{"compound": "L21 Fe2TiGa", "system": "compare: mixture", "method": "DFT-PBEsol", "PBEsol equilibrium volume [Å3/atom]": 11.89, "E_f (PBEsol) [eV atom⁻¹]": -0.413, "maximum local magnetic moment (PBEsol) [μ_B]": 0.57, "measured": "volume 12.54 Å³/atom (diffraction)"}
{"compound": "Br6 Po1 Rb2", "space_group": "Fm-3m, #225", "system": "compare: elements", "method": "DFT-PBEsol", "PBEsol equilibrium volume [Å3/atom]": 35.32, "E_f (PBEsol) [eV atom⁻¹]": -1.102}
{"compound": "LaPt4Cd", "space_group": "F-43m", "system": "compare: mixture", "method": "DFT-PBEsol", "PBEsol equilibrium volume [Å3/atom]": 18.37, "E_f (PBEsol) [eV atom⁻¹]": -0.804}
{"compound": "Li2BeH4", "space_group": "R-3", "system": "compare: structure", "method": "DFT-PBEsol", "PBEsol equilibrium volume [Å3/atom]": 13.01, "E_f (PBEsol) [eV atom⁻¹]": -0.270, "measured": "Li2BeH4 (P21/c): volume 8.76 Å³/atom (293 K, diffraction)"}
{"compound": "B2 MgPd", "system": "compare: elements", "method": "DFT-PBEsol", "PBEsol equilibrium volume [Å3/atom]": 15.52, "E_f (PBEsol) [eV atom⁻¹]": -0.699, "measured": "volume 15.19 Å³/atom (diffraction)"}
{"compound": "cubic vacancy-ordered double perovskite Rb2SnI6", "system": "compare: elements", "method": "DFT-PBEsol", "PBEsol equilibrium volume [Å3/atom]": 41.85, "E_f (PBEsol) [eV atom⁻¹]": -0.853, "measured": "volume 43.36 Å³/atom (diffraction)"}
{"compound": "Cs3 H6 In1", "space_group": "C2/m, #12", "system": "compare: mixture", "method": "DFT-PBEsol", "PBEsol equilibrium volume [Å3/atom]": 22.10, "E_f (PBEsol) [eV atom⁻¹]": -0.128}
{"compound": "NaNi2GeO6", "space_group": "C2/m", "system": "compare: mixture", "method": "DFT-PBEsol", "PBEsol equilibrium volume [Å3/atom]": 11.84, "E_f (PBEsol) [eV atom⁻¹]": -1.283, "maximum local magnetic moment (PBEsol) [μ_B]": 0.35}
{"compound": "Pt16 Si7 Zr6", "space_group": "Fm-3m, #225", "system": "compare: mixture", "method": "DFT-PBEsol", "PBEsol equilibrium volume [Å3/atom]": 15.54, "E_f (PBEsol) [eV atom⁻¹]": -1.020}
{"compound": "Bi1 Cl1 O2 Zn1", "space_group": "P4mm, #99", "system": "compare: mixture", "method": "DFT-PBEsol", "PBEsol equilibrium volume [Å3/atom]": 17.59, "E_f (PBEsol) [eV atom⁻¹]": -1.358}
{"compound": "Au1 Ca2 Pt1", "space_group": "Fm-3m, #225", "system": "compare: structure", "method": "DFT-PBEsol", "PBEsol equilibrium volume [Å3/atom]": 21.44, "E_f (PBEsol) [eV atom⁻¹]": -0.785}
{"compound": "Mo2Te3Se", "space_group": "R3m", "system": "compare: mixture", "method": "DFT-PBEsol", "PBEsol equilibrium volume [Å3/atom]": 23.86, "E_f (PBEsol) [eV atom⁻¹]": -0.384}
{"compound": "Al1 Ba1 La1 O4", "space_group": "I4mm, #107", "system": "compare: structure", "method": "DFT-PBEsol", "PBEsol equilibrium volume [Å3/atom]": 13.33, "E_f (PBEsol) [eV atom⁻¹]": -3.148}
{"compound": "Ca1 K2 Se5 Y2", "space_group": "R3m, #160", "system": "compare: mixture", "method": "DFT-PBEsol", "PBEsol equilibrium volume [Å3/atom]": 27.80, "E_f (PBEsol) [eV atom⁻¹]": -1.792}
{"compound": "Au1 Ba1 Br1 O2", "space_group": "Ama2, #40", "system": "compare: mixture", "method": "DFT-PBEsol", "PBEsol equilibrium volume [Å3/atom]": 21.55, "E_f (PBEsol) [eV atom⁻¹]": -1.248}
{"compound": "As1 Ni1 O6 Sc1", "space_group": "P312, #149", "system": "compare: mixture", "method": "DFT-PBEsol", "PBEsol equilibrium volume [Å3/atom]": 10.00, "E_f (PBEsol) [eV atom⁻¹]": -1.797}
{"compound": "Cl1 Cr1 O1", "space_group": "Pmmn, #59", "system": "compare: mixture", "method": "DFT-PBEsol", "PBEsol equilibrium volume [Å3/atom]": 16.49, "E_f (PBEsol) [eV atom⁻¹]": -1.599, "maximum local magnetic moment (PBEsol) [μ_B]": 2.38, "measured": "formation enthalpy -139 kcal/mol, or -2.01 eV/atom"}
{"compound": "LaNiAl2", "space_group": "Cmcm", "system": "compare: elements", "method": "DFT-PBEsol", "PBEsol equilibrium volume [Å3/atom]": 19.26, "E_f (PBEsol) [eV atom⁻¹]": -0.569}
{"compound": "Hf7 O20 Sn3", "space_group": "Pc, #7", "system": "compare: mixture", "method": "DFT-PBEsol", "PBEsol equilibrium volume [Å3/atom]": 11.59, "E_f (PBEsol) [eV atom⁻¹]": -2.980}
{"compound": "Ba1 O3 Ti1", "space_group": "Cmc21, #36", "system": "compare: structure", "method": "DFT-PBEsol", "PBEsol equilibrium volume [Å3/atom]": 13.38, "E_f (PBEsol) [eV atom⁻¹]": -3.183, "measured": "Ba1 O3 Ti1 (P4mm): formation enthalpy -1659.8 kJ/mol (298 K); Ba1 O3 Ti1 (R3m): volume 12.84 Å³/atom (diffraction)"}
{"compound": "cubic Laves phase CaNi2", "system": "compare: elements", "method": "DFT-PBEsol", "PBEsol equilibrium volume [Å3/atom]": 14.70, "E_f (PBEsol) [eV atom⁻¹]": -0.179, "maximum local magnetic moment (PBEsol) [μ_B]": 0.00}
{"compound": "Ac3 Te6 Y1", "space_group": "R-3c, #167", "system": "compare: mixture", "method": "DFT-PBEsol", "PBEsol equilibrium volume [Å3/atom]": 34.39, "E_f (PBEsol) [eV atom⁻¹]": -1.523}
{"compound": "Al1 B4 Y1", "space_group": "Cmmm, #65", "system": "compare: mixture", "method": "DFT-PBEsol", "PBEsol equilibrium volume [Å3/atom]": 10.01, "E_f (PBEsol) [eV atom⁻¹]": -0.532}
{"compound": "Be2 La2 O7 Ti1", "space_group": "P-421m, #113", "system": "compare: mixture", "method": "DFT-PBEsol", "PBEsol equilibrium volume [Å3/atom]": 12.21, "E_f (PBEsol) [eV atom⁻¹]": -3.212}